{"formula": "Ce2HfO6", "sg": "P-3m1", "case": "-3% uniaxial strain along [0001]", "xc": "r2SCAN meta-GGA", "atomic volume [Å3/atom]": 12.3}
{"formula": "Ca3TeO6", "sg": "R-3", "xc": "r2SCAN meta-GGA", "atomic volume [Å3/atom]": 13.3}
{"formula": "Ba3NiRu2Ir3As6", "sg": "F222", "case": "ε_biax = -1.2% in the (100) plane", "xc": "r2SCAN meta-GGA", "atomic volume [Å3/atom]": 21.0}
{"formula": "NbMnSe5", "sg": "P21/m", "xc": "r²SCAN+rVV10", "remark": "not the ground state", "atomic volume [Å3/atom]": 22.0}
{"formula": "Pd3TaTeSe7", "sg": "Pm", "case": "-1.2% uniaxial strain along [001]", "xc": "rVV10", "atomic volume [Å3/atom]": 22.8}
{"formula": "UAs2", "sg": "P4/nmm", "xc": "DFT (PBEsol)", "atomic volume [Å3/atom]": 20.2, "measured": "volume = 21.15 Å³/atom (diffraction)"}
{"formula": "monoclinic CBr4", "sg": "C2/c", "case": "at 2 GPa", "xc": "r²SCAN+D3(BJ)", "atomic volume [Å3/atom]": 25.8, "measured": "CBr4 (C2/c) at ambient pressure: volume = 31.88 Å³/atom (diffraction)"}
{"formula": "Ti2AlSi2", "sg": "Immm", "xc": "r2SCAN meta-GGA", "atomic volume [Å3/atom]": 14.9}
{"formula": "Mo6PtNi2", "sg": "P-3m1", "xc": "HISS", "atomic volume [Å3/atom]": 14.3}
{"formula": "BaPd2Te4", "sg": "P21/m", "xc": "HSE06 hybrid DFT", "atomic volume [Å3/atom]": 31.7}
{"formula": "Cd3PtGa3Ge2", "sg": "P-62m", "xc": "DFT (PBEsol)", "atomic volume [Å3/atom]": 18.7}
{"formula": "LiZrCoPb", "sg": "P4222", "xc": "r²SCAN+rVV10", "atomic volume [Å3/atom]": 16.6}
{"formula": "C12H8N2Se4", "sg": "P-1", "xc": "HSE06+D3(BJ)", "atomic volume [Å3/atom]": 12.3}
{"formula": "ScPt2Cu", "sg": "P4/mmm", "xc": "vdW-DF3-opt2", "atomic volume [Å3/atom]": 15.0}
{"formula": "MgTl2HfTe4", "sg": "P42/mcm", "xc": "TM", "atomic volume [Å3/atom]": 30.4}
{"formula": "Ag2SiTe3", "sg": "Imm2", "xc": "SCAN+rVV10", "atomic volume [Å3/atom]": 29.5}
{"formula": "ordered Li0.5Na0.5BiTi2O6", "sg": "Amm2", "xc": "SevenNet-0 (machine-learned potential)", "atomic volume [Å3/atom]": 13.4}
{"formula": "KIn6", "sg": "Pm-3m", "xc": "N12", "atomic volume [Å3/atom]": 47.3}
{"formula": "TaTi3Si4C8", "sg": "R3m", "case": "pressure: 4 GPa", "xc": "r2SCAN meta-GGA", "atomic volume [Å3/atom]": 11.6}
{"formula": "VPd2", "sg": "Immm", "case": "-2% biaxial strain in the (010) plane", "xc": "PET-MAD-S 1.6 (machine-learned potential)", "atomic volume [Å3/atom]": 13.9, "measured": "unstrained VPd2 (Immm): volume = 14.18 Å³/atom (diffraction)"}
{"formula": "MgSc2Ir", "sg": "P4/mmm", "case": "ε_biax = +0.5% in the (110) plane", "xc": "vdW-DF-C09", "atomic volume [Å3/atom]": 20.0}
{"formula": "3C-SiC", "sg": "F-43m", "case": "+2% biaxial strain in the (111) plane", "xc": "PET-OMAD-S (machine-learned potential)", "atomic volume [Å3/atom]": 10.7, "measured": "unstrained SiC (F-43m): volume = 10.35 Å³/atom (diffraction)"}
{"formula": "MgMn2GeO6", "sg": "R3", "xc": "r2SCAN meta-GGA", "remark": "not the ground state", "atomic volume [Å3/atom]": 10.0}
{"formula": "Fe7InCN", "sg": "P42/mmc", "xc": "MACE-MPA-0 (machine-learned potential)", "atomic volume [Å3/atom]": 11.2}
{"formula": "CaWF6", "sg": "Fm-3m", "xc": "PET-MAD-S 1.6 (machine-learned potential)", "atomic volume [Å3/atom]": 18.9}
{"formula": "V4O9", "sg": "Pnma", "xc": "r2SCAN meta-GGA", "atomic volume [Å3/atom]": 11.6, "measured": "volume = 11.76 Å³/atom (diffraction)"}
{"formula": "TaTiCo6", "sg": "I4mm", "xc": "GAM", "remark": "doubtful", "atomic volume [Å3/atom]": 12.1}
{"formula": "TiIr2Al", "sg": "Fm-3m", "xc": "LAK", "atomic volume [Å3/atom]": 14.6}
{"formula": "beta-Nb2C", "sg": "P-31m", "case": "-2% uniaxial strain along [11-20]", "xc": "PET-OMAD-S (machine-learned potential)", "atomic volume [Å3/atom]": 13.7}
{"formula": "Mn4N", "sg": "Pm-3m", "xc": "MACE-MPA-0 (machine-learned potential)", "atomic volume [Å3/atom]": 10.4, "measured": "volume = 11.57 Å³/atom (diffraction)"}
{"formula": "ZnInAsSe", "sg": "R3m", "case": "+1.5% biaxial strain in the (0001) plane", "xc": "DFT (PBEsol)", "atomic volume [Å3/atom]": 26.0}
{"formula": "Tl2PdF3Cl", "sg": "Amm2", "xc": "DFT (PBEsol)", "atomic volume [Å3/atom]": 21.5}